Computed values

formula & space group & system & method & volume [Å^3/atom] & measured \\
\hline
monoclinic CaGe3Te4 & Pm, monoclinic & - & HSE06 & 28.6 & - \\
tetragonal ZrLuN2 & P4/mmm, tetragonal & - & AM05 & 12.3 & - \\
hexagonal Ga2IrHf6 & P-62m, hexagonal & at 8 GPa & LDA & 17.8 & - \\
cubic VCsI6 & F-43m, cubic & - & PBEsol & 40.8 & - \\
trigonal TaW3S2Se4Te2 & P3m1, trigonal & P3m1 order with 8% unlike pairs & rev-vdW-DF2 & 21.4 & - \\
rhombohedral RhRuSr8O12 & R-3, rhombohedral & - & r2SCAN & 14.9 & - \\
HfSe & P63/mmc & - & PBEsol & 18.6 & - \\
MgScRhPt & F-43m & - & SG4 & 15.8 & - \\
rhombohedral CrTa2HfC3 & R3m, rhombohedral & - & PBEsol & 11.7 & - \\
monoclinic Sn2Sb2Te3S2 & Cm, monoclinic & -1.5% biaxial strain in the (100) plane & PET-MAD-S 1.6 (machine-learned potential) & 31.2 & - \\
HfZr2VN4 & C2 & - & MACE-MPA-0 (machine-learned potential) & 11.4 & - \\
monoclinic C2H6Cd & P21/c, monoclinic & at 1 GPa & rVV10 & 9.5 & C2H6Cd (P21/c) at ambient pressure: volume 11.16 Å³/atom (150 K, diffraction) \\
PdCoNi2Si8 & R-3m & at 6 GPa & r2SCAN & 13.1 & - \\
tetragonal PbS & I4/mmm, tetragonal & - & LDA & 24.9 & PbS (Fm-3m): volume 26.06 Å³/atom (250 K, diffraction) \\
PbSnO3 & P4mm & - & r2SCAN & 13.8 & PbSnO3 (Fd-3m): volume 15.39 Å³/atom (diffraction) \\
CaFe2Si2 & I4/mmm & at 2 GPa & MS0 & 15.2 & - \\